r²SCAN+SOC run on Ta3Ge5As (space group C2, #5) finished: calculated electronic band gap = 0.00 eV
TASK run on rock-salt MgTe, +0.5% (001) biaxial strain finished: calculated electronic band gap = 2.31 eV; vs expt.: unstrained MgTe (phase not stated): band gap = 3.49 eV
DD-PBE0 run on wurtz-stannite Ag2CdSiS4, -2.4% (010) biaxial strain finished: calculated electronic band gap = 2.33 eV; vs expt.: unstrained Ag2CdSiS4 (Pmn21): band gap = 2.56 eV (powder, diffuse reflectance)
r2SCAN run on Hg5SeTe4 (space group I-4m2, #119), in the unit cell of Cd5SeTe4 finished: calculated electronic band gap = 0.00 eV